Calculations on SrBe2N2 (strontium beryllium nitride) in I4/mcm with GGA-PBEsol yield a cell length a of 5.601 Å, a lattice parameter c of 7.456 Å, a ρ of 3.796 g/cm³ and a nearest-neighbor distance averaged over all atoms of 1.858 Å. Measurements on it find a = 5.621, c = 7.551 Å (diffraction). Calculations on ordered Sn0.5Ge0.5 in P-3m1 with r²SCAN yield a near-Fermi-level density of states (DOS, window half-width ≈ 0.2 eV) of 0.182 states/eV per atom and an average v_F of 4.374 10⁵ m/s.